DFT results

Co2GeLi2O5 (space group Cc) by r²SCAN+U => volume 11.1 Å³/atom
CeFN (space group P4/nmm) by r²SCAN => volume 14.6 Å³/atom
BiCsF6 (space group Fm-3m) by PBE0 => volume 31.3 Å³/atom; vs observed: BiCsF6 (R-3): volume = 18.78 Å³/atom (diffraction)
SmMgSb (space group Cmcm), no spin by r²SCAN => volume 27.6 Å³/atom